First-principles data

Formula  Symmetry  System  Functional  Remark  Result  measured
rhombohedral Mn2Fe3Co3 intermetallic  R-3m, #166  -  PET-OMat-S (machine-learned potential)  -  formation energy 0.07 eV/atom  -
Cu3Au-type Mn3Ge  -  -  r2SCAN+rVV10  -  formation energy -0.09 eV/atom  -
monoclinic Ga5AlN2As4  Cm, #8  ε_[001] = -3%, uniaxial  r2SCAN meta-GGA  -  longest distance from As to its first shell of neighbours 2.468 Å; mean transverse strain 0.791 %  -
PtPdGeSi  Pm  -  r2SCAN meta-GGA  -  formation energy -0.53 eV/atom  -
Cs2RbFeF6  I4/m  -  PBEsol+DMFT  -  computed band gap 6.14 eV  -
MgCoCuZn  Pmmm  on the lattice of MgRhCuZn  DFT (PBEsol)  -  magnetic moment 0.00 μB/atom  -
orthorhombic SnSi2O6  C222, #21  -  DFT (PBEsol)  -  formation energy -2.35 eV/atom  -
triclinic C14H8Fe2N6O4S4  P-1, #2  at p = 8 GPa  TM  -  largest spin moment on one atom 1.883 μB  -
rock salt rubidium fluoride  -  ε_[001] = -1%, uniaxial  DFT (PBEsol)  without LO-TO splitting  highest zone-center phonon 164 cm-1  unstrained RbF (Fm-3m): highest zone-centre phonon = 156 cm⁻¹ (far-infrared reflection)
orthorhombic Mn2CuPd6 intermetallic  Fmmm, #69  -  DFT (PBEsol)  -  density of states within about 0.2 eV of the Fermi level 0.700 states/eV per atom; spin polarisation near the Fermi level 23.49 %; largest spin moment on one atom 3.709 μB  -
Ba2SrHf3O9  P4/mmm  -  SCAN  -  electron effective mass 0.48 m_e  -
orthorhombic CdZn4S3Te2  Imm2, #44  -  TPSSh  -  computed smallest direct gap 1.556 eV  -